Calculated properties

Formula	Symmetry	Case	Functional	Remark	Result	experimental value
hexagonal NbMoN₂	#194	-	RPBE	-	N(E) within ~0.2 eV of E_F 0.334 states/eV per atom	-
monoclinic ordered Ga₀.₁₂₅Al₀.₈₇₅P	#6	uniaxial strain ε = +2% along [010]	HSE06 hybrid DFT	-	computed direct band gap 2.310 eV	-
24R-SiC	#160	8 GPa	GGA-PBE	-	ΔV/V -3.451 %	-
zinc-blende CdTe	F-43m	+0.5% uniaxial strain along [001]	GGA-PBE	-	computed direct band gap 0.637 eV	unstrained CdTe (cubic, F-43m): band gap = 1.45 eV
trigonal Ca₂AsCl	#156	-	GW (G0W0 from PBE)	-	computed direct band gap 2.583 eV	-
tetragonal Mg₂TiO₄	-	biaxial ε_∥ = -1.5%, (001) plane	GGA-PBE	-	electron effective mass m* 3.53 m_0	-
SnGeSe2	R-3m	-	GGA-PBE	-	cell volume per atom 25.1 Å³ per atom	-
monoclinic PtPd₂NiSi₄	#6	-	GGA-PBEsol	-	N(E) within ~0.4 eV of E_F 0.282 states/eV per atom	-
tetragonal ZnMnO₃	#140	-	GGA-PBEsol	doubtful: the gap is so narrow that the bands may be inverted	electron effective mass m* 0.48 m_0	-
rhombohedral In₃GaSbAs₃	#160	biaxial ε_∥ = -0.5%, (0001) plane	DFT-LDA	-	cell volume per atom 27.5 Å³ per atom	-
tetragonal NbRu	-	uniaxial strain ε = -1.2% along [110]	r2SCAN meta-GGA	-	N(E) within ~0.2 eV of E_F 1.058 states/eV per atom; average Fermi velocity 5.025 10⁵ m/s	-
cubic LiZnAuSn	#216	6 GPa	optB86b-vdW	-	N(E) within ~0.2 eV of E_F 0.226 states/eV per atom; average Fermi velocity 10.81 10⁵ m/s	-
InZnH3	Pm-3m	-	r2SCAN meta-GGA	-	density of states at the Fermi energy 0.108 states/eV per atom	-
K2CaC2O6	R-3m	-3% biaxial strain in the (0001) plane	r2SCAN meta-GGA	-	E_strain 11.24 meV/atom; mean in-plane stress σ_∥ (positive = tensile) -4.262 GPa	-
trigonal WSnMo₂Te₈	#156	-	rev-vdW-DF2	doubtful	Sn-site bond length averaged over the 6 nearest neighbours 3.139 Å	-
tetragonal WRuO₄	#113	biaxial ε_∥ = +3%, (001) plane	GGA-PBEsol	doubtful	E_strain 26.14 meV/atom	-
orthorhombic Na₉Ga₄	#63	biaxial ε_∥ = -4.5%, (001) plane	r2SCAN meta-GGA	-	longest center-to-vertex distance in the Ga coordination polyhedron 2.499 Å; strain component in the direction normal to (001) 1.849 %	-
CdI₂	-	2D sheet	PET-OMAD-S (machine-learned potential)	-	formation enthalpy -0.71 eV per atom	-
cubic ordered Ga₀.₇₅Al₀.₂₅N	#215	biaxial ε_∥ = +1%, (001) plane	PET-OMat-S (machine-learned potential)	-	E_strain 1.840 meV/atom; mean in-plane stress σ_∥ (positive = tensile) 2.565 GPa	-
Zr5AgSb3	P63/mcm	-1.6% uniaxial strain along [11-20]	GGA-PBE	-	cell length c 5.915 Å; volumetric mass density 7.996 g cm⁻³; average nearest-neighbor distance ⟨d_NN⟩ 2.899 Å; shortest center-to-vertex distance in the Sb coordination polyhedron 2.935 Å; longest center-to-vertex distance in the Sb coordination polyhedron 3.108 Å; avg. transverse strain ε_T 0.414 %	-
NaAg2	Fd-3m	at 2.5 GPa	GGA-PBEsol	-	lowest zone-center optical phonon frequency (negative if imaginary) 61.43 cm⁻¹	-
tetragonal Ta₃Ru₂	#123	biaxial ε_∥ = +1%, (100) plane	GGA-PBEsol	-	cell length c 15.84 Å; volumetric mass density 15.53 g cm⁻³; average nearest-neighbor distance ⟨d_NN⟩ 2.738 Å; shortest center-to-vertex distance in the Ru coordination polyhedron 2.717 Å; longest center-to-vertex distance in the Ru coordination polyhedron 3.299 Å; strain component in the direction normal to (100) -1.808 %	-
ordered W₀.₅Mo₀.₅S₂	-	2D sheet, in-plane ε_xx = ε_yy = +1%	r2SCAN meta-GGA	-	VBM depth below vacuum 5.92 eV	-
tetragonal SrBaZr₂O₆	#123	-	GGA-PBEsol	-	computed electronic band gap 3.23 eV	-
tetragonal Pb₂TiNbO₆	#123	biaxial ε_∥ = -0.75%, (001) plane	GGA-PBE	-	N(E) within ~0.2 eV of E_F 0.249 states/eV per atom; E_strain 1.725 meV/atom; mean in-plane stress σ_∥ (positive = tensile) -2.573 GPa	-
alpha-LiH₂N	#82	-	GGA-PBEsol	-	a 4.895 Å; cell length c 10.22 Å; volumetric mass density 1.246 g cm⁻³; average nearest-neighbor distance ⟨d_NN⟩ 1.291 Å; shortest center-to-vertex distance in the N coordination polyhedron 1.031 Å; longest center-to-vertex distance in the N coordination polyhedron 1.033 Å	a = 5.034, c = 10.256 Å (tetragonal), density = 1.178 g/cm³ (290.65 K)
A-type Lu₂O₃	#164	biaxial ε_∥ = +0.75%, (0001) plane	PET-OMat-S (machine-learned potential)	without LO-TO splitting	highest optical phonon frequency at Γ 515 cm⁻¹	unstrained Lu2O3 (Ia-3): highest zone-centre phonon = 612 cm⁻¹ (Raman)
YLuTa2O8	C2	+2% uniaxial strain along [010]	r2SCAN meta-GGA	doubtful	electron effective mass m* 1.45 m_0	-
hexagonal Co₆TiSiGe₅	#183	-	GGA-PBE	-	N(E) within ~0.4 eV of E_F 0.730 states/eV per atom; electron spin polarization in an energy window around E_F -1.10 %; maximum site-projected spin moment 0.172 μ_B	-
MgCdZnSe3	P3m1	-	MACE-MPA-0+D3(BJ) (machine-learned potential)	-	cell volume per atom 25.9 Å³ per atom	-
zircon-type LuVO₄	#141	uniaxially strained by +4.5% along [001], zero transverse strain	GGA-PBE	-	electron effective mass m* 1.21 m_0	-
monoclinic VSeO₄	#14	without spin polarization	GGA-PBE	-	computed electronic band gap 0.58 eV	-